{"compound": "Cd4Hg2S3Se3", "space_group": "Pmm2", "system": "P substituting for Se (site 1 of 3), 1 in 6", "method": "PBEsol", "ΔE_sub [eV]": 1.99}
{"compound": "L12 FeNi3", "system": "Pb at the Ni position, on 1 of 24 sublattice sites", "method": "r2SCAN", "remark": "doubtful: it includes the strain energy of another functional's geometry", "ΔE_sub [eV]": 2.43}
{"compound": "CdMgCs2P2", "space_group": "P-4m2", "system": "In at the Cd position, on 1 of 8 sublattice sites", "method": "r2SCAN", "cell length a [Å]": 4.540, "unit-cell edge length c [Å]": 8.632, "average of the 4 shortest interatomic distances from the doping site [Å]": 2.639, "volume change per atom [%]": 0.220}
{"compound": "Ti4C3Sb", "space_group": "P63/mmc", "method": "PBEsol", "density of states N(E) averaged over approximately E_F ± 0.4 eV [states/eV per atom]": 0.403}
{"compound": "MoTa3(001) surface", "space_group": "Imma", "system": "9.2 Å thick film", "method": "HSE06", "remark": "doubtful", "density of states N(E) averaged over approximately E_F ± 0.2 eV [states/eV per atom]": 0.831}
{"compound": "Al4GaInSc6N12", "space_group": "Cm", "method": "MACE-MPA-0 (machine-learned potential)", "polycrystalline shear wave velocity [km/s]": 3.748, "Θ_D (elastic) [K]": 532.3}
{"compound": "CoAuS2(11-20) surface", "space_group": "P6_3/mmc", "system": "6.6 Å thick film", "method": "PBEsol", "E_vac − E_CBM [eV]": 5.25}
{"compound": "rock-salt scandium mononitride", "method": "PBEsol", "bulk elastic modulus [GPa]": 214, "measured": "bulk modulus 221 GPa (powder, synchrotron XRD in a diamond anvil cell to 53.9 GPa)"}